{"compound": "Mn2CdSi", "space_group": "P4/mmm", "system": "(110) surface, 3.9 Å film", "method": "LDA", "work function Φ [eV]": 4.4}
{"compound": "CdHg₃Zn₂Te₆", "space_group": "P1", "method": "Stillinger-Weber (force field)", "G_Hill [GPa]": 17.06, "Young's modulus (Voigt–Reuss–Hill average) [GPa]": 45.52, "highest Gamma-point phonon wavenumber of the calculated cell [cm-1]": 259.8, "ΔE_mix vs. Cc Cd₂ZnTe₃ and Cc Hg₂ZnTe₃ [meV/atom]": -0.056, "νH": 0.334, "polycrystalline longitudinal elastic wave velocity vl [km/s]": 3.128}
{"compound": "MgO", "space_group": "P4₂/mnm", "system": "neutral point defect V_Mg, supercell of 32 atoms", "method": "PBEsol", "mean radial displacement of the defect's first coordination shell (positive outward) [angstrom]": 0.234, "largest displacement of a host atom [angstrom]": 0.328}
{"compound": "V₂H", "space_group": "I4₁/amd", "system": "point defect N_H, 25% N doping", "method": "PBEsol", "density of states within about 0.4 eV of the Fermi energy [states/eV per atom]": 0.580}
{"compound": "ordered W₀.₅Mo₀.₅S₂", "system": "neutral point defect V_Mo in a sheet, supercell of 36 atoms", "method": "PBE", "geometric thickness (center to center of the outermost atoms) [angstrom]": 3.161, "mean radial displacement of the defect's first coordination shell (positive outward) [angstrom]": 0.067, "largest displacement of a host atom [angstrom]": 0.080}
{"compound": "ZrGeO₄(0 0 1)", "space_group": "I4₁/a", "system": "10.5 Å thick", "method": "PET-OMat-S (machine-learned potential)", "surface energy σ [J/m2]": 0.8}
{"compound": "cubic Mg₂Ge", "method": "PET-OMat-S (machine-learned potential)", "atomic volume [Å³/atom]": 22}
{"compound": "BiSbSe₂Te", "space_group": "R3m", "system": "two-dimensional structure, 1-layer", "method": "TPSS", "remark": "doubtful: it includes the strain energy of another functional's geometry", "heat of formation [eV per atom]": -0.3}
{"compound": "Th₅Bi₃", "space_group": "P6₃/mcm", "method": "PET-OMat-S (machine-learned potential)", "remark": "doubtful: the cell is unstable against strain in DFT", "G_Hill [GPa]": 26.81, "Young's modulus (Voigt–Reuss–Hill average) [GPa]": 71.55, "c11 [GPa]": 116.7, "c12 [GPa]": 69.91, "c13 [GPa]": 31.82, "c33 [GPa]": 147.2}
{"compound": "D023 HfAl₃", "space_group": "I4/mmm", "system": "point defect Ta_Hf, 25% Ta doping", "method": "r²SCAN", "density of states within about 0.4 eV of the Fermi energy [states/eV per atom]": 0.299}
{"compound": "InAlSb2", "space_group": "R3m", "system": "(11-20) surface, 6.7 Å film", "method": "PBE", "ionization potential (IP) [eV]": 4.6}
{"compound": "ScAl", "space_group": "R3̄m", "system": "point defect Cd_Al, (111)-oriented, in-plane biaxial strain of +4.5%, 1 of 16 sites doped", "method": "RPBE", "density of states within about 0.4 eV of the Fermi energy [states/eV per atom]": 0.588}
{"compound": "TaGe2", "space_group": "P6222", "experimental value": "volume 15.79 Å³/atom (diffraction)", "method": "PBE", "atomic volume [Å³/atom]": 17}
{"compound": "molysite (FeCl₃)", "system": "two-dimensional structure, 3L", "method": "rev-vdW-DF2", "remark": "not the ground state", "net magnetization [Bohr magnetons per atom]": 1.3}
{"compound": "B₂NAs(0 1 0)", "space_group": "Cm", "system": "4.2 Å thick", "method": "PBE", "EA [eV]": 4.2}
{"compound": "Ni₂MnFe", "space_group": "P4/mmm", "method": "MEAM (force field)", "remark": "doubtful: it relaxed to a cell whose proportions differ from the given one's by over 8%", "G_Hill [GPa]": 66.50, "Young's modulus (Voigt–Reuss–Hill average) [GPa]": 176.4, "c11 [GPa]": 307.1, "c12 [GPa]": 80.38, "c13 [GPa]": 116.9, "c33 [GPa]": 283.8}
{"compound": "ZnInAlO4", "space_group": "R3m", "system": "(11-20) surface, 6.6 Å film", "method": "PBE", "ionization potential (IP) [eV]": 6.2}
{"compound": "L-SbOF", "space_group": "Pnma", "system": "neutral point defect V_Sb, supercell of 24 atoms", "method": "LDA", "total magnetization of the cell [Bohr magnetons]": 1, "largest on-site spin moment [Bohr magnetons]": 0.229}
{"compound": "Ge₇C", "space_group": "C2/m", "method": "r²SCAN+rVV10", "density of states within about 0.4 eV of the Fermi energy [states/eV per atom]": 0.084}
{"compound": "cubic VC(0 0 1)", "system": "16.5 Å thick", "method": "WC", "density of states within about 0.2 eV of the Fermi energy [states/eV per atom]": 0.573}
{"compound": "AgCu₃O₂(0001)", "space_group": "R3̄m", "system": "12.3 Å thick", "method": "PBE", "computed direct band gap [eV]": 0.900}
{"compound": "CoCu", "space_group": "P2/m", "method": "r²SCAN", "density of states within about 0.2 eV of the Fermi energy [states/eV per atom]": 0.538, "near-EF spin polarization [%]": -49.64, "largest on-site spin moment [Bohr magnetons]": 1.915}
{"compound": "GaAl₂B₅N₈", "space_group": "Pm", "method": "PBEsol", "lattice parameter a [angstrom]": 4.584, "b-axis lattice constant [angstrom]": 2.762, "c lattice constant [angstrom]": 9.688, "calculated density [g cm⁻³]": 3.923, "average nearest-neighbor distance ⟨dNN⟩ [angstrom]": 1.617, "β (conventional cell) [°]": 90.17}
{"compound": "Rb2PtC2", "space_group": "P-3m1", "method": "PBEsol", "remark": "doubtful", "mean high-frequency relative permittivity": 7.470, "n∞ (orientational average)": 2.733}